Computed values

1. AgSbPCl (Amm2), at 3 GPa: PBE+D3(BJ) lattice constant a 3.930 Å, lattice constant b 3.749 Å, lattice constant c 22.05 Å, density 6.053 g/cm³, mean distance to the nearest neighbour 2.586 Å, shortest distance from Sb to its first shell of neighbours 2.622 Å
2. double perovskite Cs2NaInCl6: GGA-PBEsol lattice constant a 10.48 Å, density 3.555 g/cm³, mean distance to the nearest neighbour 2.773 Å [measured: a = 10.53 Å (cubic double perovskite, 300 K, powder X-ray diffraction refinement)]
3. rhombohedral Al4C3, +1% axial strain in the [0001] direction: GGA-PBEsol lattice constant a 3.335 Å, lattice constant c 25.24 Å, density 2.951 g/cm³, mean distance to the nearest neighbour 1.974 Å, shortest distance from C to its first shell of neighbours 1.933 Å, longest distance from C to its first shell of neighbours 2.192 Å [measured: unstrained Al4C3 (D7_1, R-3m): a = 3.338, c = 25.117 Å; unstrained Al4C3 (hexagonal, R-3m): density 2.95 g/cm³ (298 K)]
4. monoclinic Ga5P2As3 (#8), +1.5% axial strain in the [100] direction: GGA-PBEsol lattice constant a 13.25 Å, lattice constant b 3.933 Å, lattice constant c 9.663 Å, density 4.843 g/cm³, mean distance to the nearest neighbour 2.398 Å, shortest distance from P to its first shell of neighbours 2.363 Å